Simulation summary

zircon-type LuPO4 (I41/amd), Sr substituting for Lu, 1 in 6
functional: PBEsol
substitutional energy: 4.59 eV

TiO2(B) (C2/m), (100) surface, 17.3 Å film
functional: LDA
⟨d<sub>NN</sub>⟩: 1.833 Å
film thickness (nucleus to nucleus): 15.81 Å
separation of the closest pair of atoms: 1.729 Å

RuNiCu<sub>2</sub>Al<sub>4</sub> (Cmmm, No. 65)
functional: PBE
a: 5.874 Å
b-axis length: 8.454 Å
c-axis length: 4.207 Å

Ga5As2Sb3 (R3m), (11-20) surface, 4.3 Å film
functional: PBEsol
ionization potential: 4.95 eV

Sn<sub>3</sub>Ge<sub>2</sub>Si (P3m1, No. 156)
functional: PBE
V/N: 29.7 Å³ per atom

Zr<sub>3</sub>WCoRuSi<sub>3</sub> (Pm, No. 6)
functional: MACE-MPA-0 (machine-learned potential)
formation energy: -0.78 eV per atom

rock-salt HfN (Fm-3m), (001) surface, 13.5 Å film
functional: PBEsol
density of states within about 0.2 eV of the Fermi energy: 0.278 states/eV per atom

FeNbTe<sub>3</sub> (P2<sub>1</sub>/m, No. 11), two-dimensional (2D) nanosheet, 2 monolayers
functional: PBE+D3(BJ)
work function Φ: 4.73 eV

Na<sub>3</sub>LiBrCl<sub>3</sub> (R3m, No. 160)
functional: PBEsol
m<sub>e</sub>*: 0.59 mₑ

gold diantimonide (Pa-3, No. 205)
functional: PBEsol
a: 6.675 Å
density: 9.839 g/cm³
⟨d<sub>NN</sub>⟩: 2.767 Å
separation of the closest pair of atoms: 2.767 Å
experiment: a = 6.66 Å (cP12), density 9.91 g/cm³ (aurostibite, from X-ray cell)

Al<sub>3</sub>P<sub>2</sub>As (Imm2, No. 44), (100) slab, 7.8-Å-thick slab
functional: PBE+D3
ionization potential: 5.63 eV

MoSTe (P6<sub>3</sub>mc, No. 186), two-dimensional (2D) nanosheet, 2 monolayers
functional: r2SCAN+rVV10
work function Φ: 3.40 eV

Cd<sub>5</sub>ZnSSe<sub>5</sub> (P3m1, No. 156)
functional: PBE
theoretical largest spacing between adjacent energy levels near the Fermi level: 0.513 eV
theoretical HOMO-LUMO gap: 0.513 eV

gallium(II) sulfide (R-3m, No. 166), two-dimensional (2D) nanosheet, 3 monolayers
functional: PBE+D3
theoretical energy band gap: 1.78 eV
experiment: GaS (3-layer polytype, R-3m): band gap 2.55 eV (film, room-temperature photoluminescence)

CaMgSiCO6 (R3)
functional: HSE06
remark: doubtful: it includes the strain energy of another functional's geometry
mixing energy relative to CaMgC<sub>2</sub>O<sub>6</sub> and CaMgSi<sub>2</sub>O<sub>6</sub> in the R-3 structure: 124.8 meV/atom

InGa<sub>4</sub>As<sub>3</sub>Sb<sub>2</sub> (Imm2, No. 44)
functional: PBE
wavenumber of the lowest-lying optical phonon at the Brillouin zone centre (negative if imaginary): 39.09 cm⁻¹

germanium (P4<sub>3</sub>2<sub>1</sub>2, No. 96), (001) slab, d<sub>slab</sub> = 8.9 Å, hydrogen termination
functional: PBE
slab thickness between the outermost non-H nuclei: 7.460 Å
smallest separation between two non-hydrogen atoms: 2.443 Å

ordered CdTe<sub>0.5</sub>S<sub>0.5</sub> (Cm, No. 8)
functional: PBE0@PBE
theoretical energy band gap: 2.33 eV

GaAl<sub>2</sub> (Immm, No. 71), (001) slab, 8.7-Å-thick slab
functional: PBE
work function Φ: 3.97 eV

Cs<sub>2</sub>PbSnBr<sub>5</sub>Cl (Amm2, No. 38)
functional: PET-OMAD-S (machine-learned potential)
formation energy: -1.39 eV per atom

alpha-aluminum, (311) slab, 3.6-Å-thick slab
functional: LDA
remark: doubtful: it includes the strain energy of another functional's geometry
surface energy γ: 1.33 J m-2
experiment: Al (Fm-3m): mean surface energy 1.12 J/m²

Cd<sub>3</sub>ZnS<sub>2</sub>Se<sub>2</sub> (R3m, No. 160), (11-20) slab, 4.1-Å-thick slab
functional: PBEsol
ionization potential: 5.91 eV

InAlAsBi (R3m), (11-20) surface, 20.1 Å film
functional: PBE
ionization potential: 4.50 eV

Rb3TaO8 (I-42m)
functional: LDA
formation energy: -1.71 eV per atom